1. RbKCl₂ (No. 166): GGA-PBEsol volume per atom 33 A^3/atom
2. Ca3SiO (Pm-3m): MACE-MPA-0 (machine-learned potential) volume per atom 22 A^3/atom; vs lab value: Ca3SiO (Pnma): volume 20.98 Å³/atom (diffraction)
3. AuCuSn2 (P-3m1): GGA-PBEsol volume per atom 20 A^3/atom
4. galena (PbS): SevenNet-l3i5 (machine-learned potential) volume per atom 27 A^3/atom; vs lab value: volume 25.91 Å³/atom (150 K, diffraction)
5. Cd₁₂Se₉Te₂S (No. 8): GGA-PBE volume per atom 30 A^3/atom
6. BeSnAs₂ (No. 160): DFT-LDA volume per atom 21 A^3/atom
7. MoAg (No. 11): EAM (force field) (remark: doubtful) volume per atom 17 A^3/atom
8. Ru2PAs (Pmc21): GGA-PBE volume per atom 15 A^3/atom
9. Ga₅AlN₆ (No. 157): GGA-PBEsol volume per atom 11 A^3/atom
10. TaW₂ZrSe₅S₃ (No. 6): GFN1-xTB (tight binding) (remark: doubtful: it relaxed to a cell whose proportions differ from the given one's by over 8%) volume per atom 19 A^3/atom
11. Hf3AlC (Cmcm): GGA-PBEsol volume per atom 17 A^3/atom
12. PtPd₃Ni₂Si₃ (No. 38): GGA-PBEsol volume per atom 13 A^3/atom
13. WMoSe3Te (C2/m): MACE-MPA-0+D3(BJ) (machine-learned potential) volume per atom 22 A^3/atom
14. alpha-TiCl₃: PBE+D3(BJ) volume per atom 22 A^3/atom; vs lab value: volume 24.04 Å³/atom (diffraction)
15. Ag (Fm-3m): PW91 volume per atom 18 A^3/atom; vs lab value: volume 17.06 Å³/atom (diffraction)
16. TlYS₂ (No. 166): r²SCAN volume per atom 26 A^3/atom
17. cubic perovskite CsCdBr₃: PET-OMat-S (machine-learned potential) volume per atom 36 A^3/atom; vs lab value: volume 30.28 Å³/atom (diffraction)
18. TiW₄ (No. 12): EAM (force field) volume per atom 16 A^3/atom
19. rock-salt HfC (No. 225): GGA-PBEsol volume per atom 12 A^3/atom
20. CsBSe₃ (No. 14): GGA-PBEsol volume per atom 28 A^3/atom; vs lab value: volume 28.56 Å³/atom (diffraction)
21. 4H-CdI₂: DFT-LDA volume per atom 33 A^3/atom; vs lab value: CdI2 (P3m1): volume 35.45 Å³/atom (diffraction)
22. TiSiN2O (Cc): GGA-PBEsol volume per atom 14 A^3/atom
23. HfZr₂TiO₈ (No. 25): LDA+U volume per atom 10 A^3/atom
24. NiZnInSb (P3m1): GGA-PBE volume per atom 20 A^3/atom
25. ullmannite-type PdSbS: PET-OMat-S (machine-learned potential) volume per atom 21 A^3/atom
26. Al₃P₂Sb (No. 44): PBE+D3(BJ) volume per atom 23 A^3/atom
27. Na4RuIrO6 (C2): MACE-MPA-0 (machine-learned potential) volume per atom 12 A^3/atom
28. Fe₂Ni (No. 164): MEAM (force field) volume per atom 12 A^3/atom
29. ScAlN₂ (No. 8): GGA-PBE volume per atom 12 A^3/atom
30. CaAg (No. 63): MACE-MPA-0 (machine-learned potential) volume per atom 27 A^3/atom; vs lab value: volume 27.05 Å³/atom (diffraction)
31. YInAl₂O₆ (No. 155): GGA-PBE volume per atom 10 A^3/atom
32. chalcopyrite AgInTe₂: PBE+D3(BJ) volume per atom 33 A^3/atom; vs lab value: volume 33.02 Å³/atom (diffraction)